DFT-PBEsol gives AuTaTi in P4/nmm, No. 129 a bulk resistivity × MFP, basal plane of 7.777 10⁻¹⁶ Ω m², a c-axis resistivity–mean free path product of 17.22 10⁻¹⁶ Ω m², a Voigt-Reuss-Hill Poisson ratio ν_VRH of 0.330, an aggregate compressional wave velocity VP of 4.344 km/s, a transverse elastic wave velocity in the polycrystal of 2.189 km/s and a ΘD (elastic) of 285.3 K.
DFT-HSE06 gives Ga3In2P4Sb in Cm, No. 8 a volume of 24.0 Å^3/atom.
PET-OMAD-S (machine-learned potential) predicts that B-O5Ta2 ((001)-plane biaxial strain: -1%) has a volume of 11.8 Å^3/atom. In experiments on unstrained O5Ta2 (Pmmm), the volume is 12.73 Å³/atom (diffraction).
DFT-PBEsol gives AsIrTe in Pmn21, No. 31 ((100)-plane biaxial strain: +1%) (remark: without LO-TO splitting) a highest phonon wavenumber at q = 0 (without LO–TO splitting) of 263 cm⁻¹.
DFT-r2SCAN gives GaSb-I ([110], [001] shear strain component = +6.75%) (remark: without LO-TO splitting) a highest phonon wavenumber at q = 0 (without LO–TO splitting) of 228 cm⁻¹. In the lab, GaSb (F-43m) shows a highest zone-centre phonon of 226 cm⁻¹ (by Raman scattering, on a bulk sample).
PET-MAD-S 1.6 (machine-learned potential) predicts that Ag2AlAsS4 in P1 (+2.4% biaxial strain in the (001) plane, other dimensions held) (remark: without LO-TO splitting) has a highest phonon wavenumber at q = 0 (without LO–TO splitting) of 491 cm⁻¹.
HISS gives ZnCdS2 in P-4m2 (remark: doubtful: it includes the strain energy of another functional's geometry) a ΔH_mix relative to ZnS (F-43m) and CdS (F-43m) of 18.27 meV/atom.
DFT-HSE06 predicts that Co4Ta6TiV in Amm2, No. 38 has a calculated electronic band gap of 0.00 eV.
PET-MAD-S 1.6 (machine-learned potential) gives YAgF4 in P4/mmm a Voigt–Reuss–Hill shear modulus of 37.02 GPa, a Young's modulus (Voigt–Reuss–Hill average) of 97.34 GPa, a second-order elastic constant C11 of 163.5 GPa, a second-order elastic constant C12 of 72.63 GPa, a second-order elastic constant C13 of 50.23 GPa and a second-order elastic constant C33 of 126.5 GPa.
r2SCAN+D3(BJ)-ATM predicts that Te3Ti in P21/m, No. 11 has a formation energy from the elements of -0.59 eV per atom.
HSE06+D3 gives GeO8Se2 in C2/m, No. 12 (remark: doubtful: it relaxed to a cell whose proportions differ from the given one's by over 8%) a calculated electronic band gap of 4.85 eV.
MACE-MPA-0 (machine-learned potential) predicts that Ba2Ga2TaNbO10 in P-1 has a volume of 15.1 Å^3/atom.